TiTaGe2Si2 in C2
functional: DFT-LDA
calculated band gap: 0.0 eV

Ga2 In1 N3 in Imm2, (0 1 0)-oriented surface, 5.0 Å thin film
functional: HSE06@PBE
calculated band gap: 1.9 eV

N3 Sc2 Y1 in Cmcm
functional: DFT (PBEsol)
calculated band gap: 0.5 eV

As1 Ga5 P4 in R3m, (11-20)-oriented surface, 7.8 Å thin film
functional: hybrid DFT (HSE06)
calculated band gap: 1.8 eV
observed: bulk GaP0.8As0.2 (alloy, F-43m): band gap = 2.06 eV (polycrystal, indirect, photovoltaic and luminescence)

orthorhombic LaScO3 in Pnma
functional: DFT-LDA
calculated band gap: 3.9 eV
observed: band gap = 6.0 eV (onset of optical conductivity)

Hf1 N1 Ti1 in Pmn2_1, (1 0 0)-oriented surface, 7.8 Å thin film
functional: AM05
calculated band gap: 0.0 eV

SnSiO4 in C2
functional: hybrid DFT (HSE06)
calculated band gap: 4.3 eV

KInTe2 in I4/mcm
functional: PBE+D3(BJ)
calculated band gap: 0.9 eV

Cu1 O1, slab cut parallel to the (101) plane, t ≈ 8 Å, outermost O atoms replaced with S
functional: DFT (PBEsol)
calculated band gap: 0.0 eV

Co1 Fe2 Pt1 in Pmmm, (1 1 0)-oriented surface, 6.3 Å thin film
functional: rSCAN
calculated band gap: 0.0 eV

Mg2SSe in R3m
functional: DFT (PBE)
calculated band gap: 2.7 eV

Al1 As1 P1 Tl1 in Pm, (0 1 0)-oriented surface, 10.4 Å thin film
functional: HSE06+D3(BJ)
calculated band gap: 1.4 eV